Calculated properties

DFT (PBEsol) run on monoclinic Ni3Pt6Nb2Sc (#12) finished: bulk modulus = 243 GPa
DFT (PBEsol) run on CdTe (cadmium telluride), under 3 GPa finished: volume = 32.2 Å³ per atom [expt.: CdTe (F-43m) at ambient pressure: volume = 34.01 Å³/atom (diffraction)]